When a two-dimensional structure of Bi3Sb3S2Te7 in P1 (2-layer-thick film) is calculated with optB86b-vdW, the computed direct band gap is 0.646 eV. When the ordered CdSe0.5Te0.5(110) surface in I-42d (8.9-Å-thick slab) is calculated with PBEsol, the computed direct band gap is 1.371 eV. We ran HSEsol+SOC on LuYO4 in Cm and found that its computed direct band gap is 5.832 eV. When germanium monophosphide in R-3m is calculated with HISS (remark: doubtful), the computed direct band gap is 1.993 eV. As measured, GeP (C2/m) has a band gap of 0.9 eV. When the Ba3Si2As4(001) surface in C2/c (6.5-Å-thick slab) is calculated with HSE06, the computed direct band gap is 1.367 eV. When the HgCu2GeS3Te(010) surface in Cm (7.9-Å-thick slab) is calculated with r2SCAN+SOC, the computed direct band gap is 1.378 eV. When the Mg2Si3O8(110) surface in C2/m (14.2-Å-thick slab) is calculated with HSE06, the computed direct band gap is 6.287 eV. When the MgLiBN2(100) surface in I-4m2 (11.3-Å-thick slab) is calculated with HSE06, the computed direct band gap is 3.655 eV. When Mg2SrF6 in P-31m is calculated with HSE06, the computed direct band gap is 9.462 eV. We ran HSE06 on the (100) surface of NaAgN2O4 in Fdd2 (5.8 Å film) (remark: doubtful: the cells may differ in a second way, such as a distortion that only some of them made, so their differences needn't come from the stated change) and found that its computed direct band gap is 3.972 eV. We ran HSE06 on the BiPtSb(001) surface in P213 (6.6-Å-thick slab) and found that its computed direct band gap is 0.436 eV. When the (100) surface of K2PtH4 in P42/mnm (11.1 Å film) is calculated with MS2, the computed direct band gap is 3.171 eV.